{"compound": "Sr2Cu2TiSe5", "space_group": "C2/m", "method": "DFT (PBEsol)", "average volume per atom [Å³ per atom]": 22}
{"compound": "Ba2Zr2O5", "space_group": "P4/mmm", "method": "SevenNet-0 (machine-learned potential)", "average volume per atom [Å³ per atom]": 17}
{"compound": "C12H10Cl2HgN2O4", "space_group": "P-1", "system": "at 1 GPa", "method": "r2SCAN+D3(BJ)", "average volume per atom [Å³ per atom]": 10, "measured": "C12H10Cl2HgN2O4 (P-1) at ambient pressure: volume = 11.63 Å³/atom (298 K, diffraction)"}
{"compound": "Ti3AuIn2", "space_group": "P4/mmm", "system": "-1.5% biaxial strain in the (001) plane", "method": "rMS-RPBEl", "average volume per atom [Å³ per atom]": 18}